Simulation summary

tetragonal AgIn [P4/mmm], biaxially strained by +3.6% in the (001) plane, cell otherwise fixed by PW91 => electronic DOS in a window of about ±0.2 eV centered on the Fermi energy 0.359 states/eV per atom, average band velocity magnitude at E_F 11.60 10⁵ m/s
monoclinic ordered Sc₀.₅Al₀.₅N [C2/m] by r²SCAN+SOC (remark: doubtful: it includes the strain energy of another functional's geometry) => E_f -1.67 eV atom⁻¹
InBAsSb [Pmm2] by DFT (PBE) (remark: without LO-TO splitting) => top zone-centre optical mode 616 cm^-1
monoclinic Ag₂Al₂SeS₃ [C2], biaxially strained by +3% in the (001) plane, cell otherwise fixed by DFT-LDA => computed minimum vertical band gap 1.284 eV
monoclinic CsRbGe₂Cl₆ [Pm] by DFT (PBEsol) => effective mass of electrons 1.17 mₑ
monoclinic ordered HfS₁.₂₅Se₀.₇₅ [Cm] by DFT (PBEsol) => density 6.682 g cm⁻³, average nearest-neighbour interatomic distance 2.558 Å, unit-cell edge length a 12.55 Å, unit cell dimension b 7.390 Å, lattice parameter c 7.256 Å, conventional unit cell angle β 124.8 degrees
rhombohedral Ga₂Se₂Te [R3m] by PBE+D3(BJ) => unit-cell edge length a 3.755 Å, lattice parameter c 28.29 Å, density 6.128 g cm⁻³, average nearest-neighbour interatomic distance 2.629 Å
orthorhombic Ba₄La₂Co₆O₁₃ [Fmmm] by PBE+U => E_f -2.35 eV atom⁻¹
orthorhombic BaCaTi₂O₆ [Pmm2], [010] axis strained by +4.5%, remaining dimensions unchanged by rigid-ion Morse (force field) (remark: doubtful) => E_strain 15.89 meV atom⁻¹, uniaxial stress (+ tensile, − compressive) 8.620 GPa
InGa2AlSb4 [R3m] by r²SCAN+D3(BJ) => average volume per atom 30.1 A^3/atom
tetragonal LiMg₆CrO₈ [P4/mmm] by DFT (PBE) => highest spin magnetic moment among all atomic sites 2.758 μB
Ga3AlN4 [P3m1] by DFT (PBEsol) => unit-cell edge length a 3.165 Å, lattice parameter c 10.28 Å, density 5.440 g cm⁻³, average nearest-neighbour interatomic distance 1.925 Å, minimum first-shell distance around Ga 1.937 Å, distance from gallium to the furthest atom in its first coordination sphere 1.959 Å
tetragonal Al₂GaAs₃ [I4̄m2], +2% (110) biaxial strain by DFT-LDA (remark: without LO-TO splitting) => top zone-centre optical mode 384 cm^-1
L10 PtZn, 3 GPa by DFT (PBE) => frequency of the lowest Γ-point optical mode (negative values denote imaginary frequencies) 154.5 cm^-1
trigonal ordered Ge₀.₆₂₅Sn₀.₃₇₅ [P3m1], -1% (112̄0) biaxial strain by DFT (PBE) => average volume per atom 28.0 A^3/atom
rhombohedral CrAl₃O₆ [R3] by SCAN => highest spin magnetic moment among all atomic sites 2.836 μB
tetragonal ZrSi₅N₈ [I4̄] by r2SCAN meta-GGA (remark: doubtful) => harmonic mean of the directional hole effective masses 2.268 mₑ
BeO [F-43m] by DFT (PBEsol) => E_f -2.84 eV atom⁻¹ [experiment: BeO (wurtzite, P63mc): formation enthalpy = -609.6 kJ/mol (298 K)]
rhombohedral MgCdSn₂O₆ [R3], -0.5% (0001) biaxial strain by DFT (PBEsol) => harmonic mean of the directional hole effective masses 2.071 mₑ, E_strain 0.737 meV atom⁻¹, avg. in-plane stress (+ = tension) -1.703 GPa
rhombohedral InGa₂AlSe₆ [R3] by revTPSS (remark: doubtful) => electronic DOS in a window of about ±0.2 eV centered on the Fermi energy 0.008 states/eV per atom
orthorhombic Ti₂TaVSe₈ [Cmm2] by DFT (PBE) (remark: doubtful: it includes the strain energy of another functional's geometry) => E_f -0.76 eV atom⁻¹
trigonal Ta₂NbMoP₄ [P3m1] by PET-OMat-S (machine-learned potential) => E_f -0.86 eV atom⁻¹
rhombohedral SrAl₂ZrO₆ [R32] by DFT (PBE) => computed minimum vertical band gap 3.592 eV
rhombohedral Ag₂V₂O₃Se₃ [R3], 4 GPa by DFT (PBE) => magnetization M 0.23 Bohr magnetons per atom
BiSbSe₃, 2D slab by HSE06 hybrid DFT (remark: doubtful) => VBM depth below vacuum 5.95 eV
TiSnSSe₃, 2D slab, uniaxial ε = +1% along the shortest lattice translation by r2SCAN meta-GGA (remark: doubtful) => workfunction 6.09 eV
monoclinic ZrTi₂VO₈ [Cm] by r²SCAN+rVV10 => magnetization M 0.08 Bohr magnetons per atom
orthorhombic sodium metasilicate (Na₂SiO₃) [Cmc2₁], +1.2% (010) biaxial strain by DFT (PBEsol) => unit-cell edge length a 10.68 Å, unit cell dimension b 6.038 Å, lattice parameter c 4.877 Å, density 2.579 g cm⁻³, average nearest-neighbour interatomic distance 1.855 Å, minimum first-shell distance around Si 1.614 Å [experiment: Na2SiO3 (Cmc21): a = 10.43, b = 6.02, c = 4.81 Å (diffraction, on the paper's own axes); unstrained Na2SiO3 (Cmc21): density = 2.614 g/cm³]
hexagonal BaVSe₃ [P6₃/mmc], in the ferromagnetic phase by DFT (PBEsol) => magnetization M 0.17 Bohr magnetons per atom
TaNb3N4 [Pmm2], +1.5% uniaxial strain along [010] by SCAN (remark: doubtful) => harmonic mean of the directional hole effective masses 0.215 mₑ
HfTaSSe₃, 2D slab by AM05 => workfunction 4.87 eV
InGa2P3 [P3m1], +1% biaxial strain in the (0001) plane by GFN1-xTB (tight binding) => average volume per atom 23.8 A^3/atom